AgCuGe4N6 (No. 38) / rev-vdW-DF2 / V/N 13 Å3/atom
Ni8Sb2P (C2/m) / PET-OMat-S (machine-learned potential) / V/N 13 Å3/atom
ZrSi2 (No. 63), +1.5% uniaxial deformation along [100] / r²SCAN / V/N 17 Å3/atom [measured: unstrained ZrSi2 (Cmcm): volume 16.79 Å³/atom (diffraction)]
BiMn2Sb3 (No. 42) / MACE-MPA-0 (machine-learned potential) / V/N 22 Å3/atom